Mo4MgGeC2 in No. 187 by GGA-PBEsol → formation energy per atom -0.10 eV/atom
VMoGe4 in No. 65 by OFR2 → formation energy per atom -0.11 eV/atom
cesium lead iodide (CsPbI3) in No. 63 by LAK (remark: doubtful: it includes the strain energy of another functional's geometry) → formation energy per atom -1.39 eV/atom [expt.: CsPbI3 (Pnma): formation enthalpy -538.9 kJ/mol (solution calorimetry in DMSO)]
BaZrWO6 in No. 149 by GGA-PBEsol → formation energy per atom -2.90 eV/atom
VRu2Zn in No. 123 by vdW-DF3-opt2 → formation energy per atom -0.23 eV/atom
SrCo2Sn2 in No. 139 by BEEF-vdW → formation energy per atom -0.15 eV/atom
NaMgBi in No. 216 by GGA-PBEsol → formation energy per atom -0.33 eV/atom
Sc2TiSnN in No. 123 by PET-OMat-S (machine-learned potential) → formation energy per atom -1.09 eV/atom
Ca2Y4SO7 in R3m by GGA-PBEsol → formation energy per atom -3.22 eV/atom
Ta2RuNi in No. 123 by r2SCAN+rVV10 → formation energy per atom -0.23 eV/atom
NbCoNiSi2 in No. 119 by r2SCAN meta-GGA → formation energy per atom -0.54 eV/atom
Ca2IrGaN in P4/mmm by DFT-LDA → formation energy per atom -0.73 eV/atom